## Sn2HfBa3O9 in Pmmm, in the unit cell of Ba3HfTi2O9
SCAN results
m_e*: 0.30 m0

## ordered Sn0.5Ge0.5O2 in P-421m
WC results
m_e*: 0.17 m0

## ordered AlP0.75As0.25 in Amm2, in the unit cell of Ga4P3As
LDA results
m_e*: 0.29 m0

## Zr3Ge3N8 in Imm2, +2% uniaxial strain along [001]
PBE results
m_e*: 0.27 m0

## Nb2TaAsO10 in Pm, under 4 GPa pressure
PBEsol results
remark: doubtful: the gap is so narrow that the bands may be inverted
m_e*: 0.80 m0

## ordered GaP0.25As0.75 in Pc, (010) biaxial strain, ε = +3%
r2SCAN results
m_e*: 0.05 m0
measured: GaP0.25As0.75 (alloy, F-43m): electron mass 0.15 m_e (5.7e+18 carriers per cm³, 300 K, n-type, reflectivity and Faraday rotation)

## Al3Ga2Y3N8 in Pm, in the unit cell of In3Ga2Al3N8
SCAN results
remark: doubtful: the cell isn't fully relaxed
m_e*: 0.32 m0

## HfSnO3 in R-3, (0001) biaxial strain, ε = -4.5%
LDA results
remark: doubtful
m_e*: 1.18 m0

## antifluorite dilithium selenide in Fm-3m
PBE results
m_e*: 0.38 m0

## beta-BiI in C2/m, +0.5% uniaxial strain along [100]
r2SCAN+D3(BJ) results
m_e*: 0.20 m0
measured: BiI (C2/m): electron mass 0.15 m_e (2.6e+18 carriers per cm³, in the basal plane, Shubnikov-de Haas cyclotron mass)

## Pt2SnTiS8 in C2/m, (001) biaxial strain, ε = +1.2%
PBE results
m_e*: 0.41 m0

## hexagonal boron nitride, ε = +1.5% along [0001], all other strain components zero
rev-vdW-DF2 results
m_e*: 0.55 m0

## InScLu2N4 in R3m
PBE results
m_e*: 0.38 m0

## Hf2ScKO6 in Amm2
PBEsol results
remark: doubtful
m_e*: 1.86 m0

## Ta3NbN4O4 in Cm, +3% biaxial strain in the (001) plane
r2SCAN results
m_e*: 1.17 m0

## Al2ScLa3O9 in Cmmm
PBEsol results
m_e*: 0.55 m0